First-principles data

[evGW0@r2SCAN] AlSb (P4_2/mnm, no. 136): theoretical min. direct gap = 1.736 eV; vs measured: AlSb (F-43m): smallest direct gap = 2.3 eV
[DD-PBE0] ZnYAsO (P4/nmm, no. 129), using the LaZnAsO cell parameters: theoretical min. direct gap = 1.606 eV; vs measured: unstrained ZnYAsO (P4/nmm): band gap = 1.9 eV (optical)